At the GGA-PBEsol level, Mo$_{3}$CAs in Cmcm shows a lowest q = 0 optical phonon frequency ν$_{opt}$ (minus sign if imaginary) of 88.23 1/cm.

According to N12, ZrPbO$_{3}$ in R$\bar{3}$c has a volume of 13.9 Å³/atom. When ZrPbO3 (Pbam) is measured, the volume is 14.25 Å³/atom (300 K, diffraction).

At the HISS level, Nb5MnIr4 in P4/mmm shows a density of states N(E) averaged over approximately E$_{F}$ ± 0.2 eV of 0.445 states/eV per atom.

According to GGA-PBEsol, Al$_{2}$Rh$_{3}$Mo in P4/mmm (remark: doubtful: the average over energy may be far from the value at the Fermi level itself, and can even change the other way) has a density of states N(E) averaged over approximately E$_{F}$ ± 0.2 eV of 0.385 states/eV per atom.

At the r2SCAN+rVV10 level, ReTi$_{2}$Se$_{2}$Te$_{4}$ in P3m1 shows a net magnetization of 0.09 μ_B/atom.

According to LDA, AgAuNiSn in P3m1 (remark: doubtful: it relaxed to a cell whose proportions differ from the given one's by over 8%) has a volume of 16.6 Å³/atom.

According to LDA (VWN), KScRu2O6 in P4/mmm has a theoretical VBM–CBM gap of 0.00 eV.

At the WC level, Sc$_{3}$AsS$_{3}$ in P2$_{1}$/m (remark: doubtful: it includes the strain energy of another functional's geometry) shows a formation enthalpy of -1.84 eV per atom.

According to HSE, LaSc3As4 in Cmmm (on the lattice of LaY3As4) has a density of states N(E) averaged over approximately E$_{F}$ ± 0.2 eV of 0.045 states/eV per atom.

According to r²SCAN, Ru$_{8}$Nb in I4/mmm has a density of states N(E) averaged over approximately E$_{F}$ ± 0.2 eV of 1.045 states/eV per atom.

According to GGA-PBEsol, MoNbN$_{2}$ in R$\bar{3}$m (pressure: 6 GPa) has a volume of 10.0 Å³/atom.

At the GGA-PBEsol level, Sn$_{4}$CuPd in P4/mmm shows a lowest q = 0 optical phonon frequency ν$_{opt}$ (minus sign if imaginary) of 67.76 1/cm.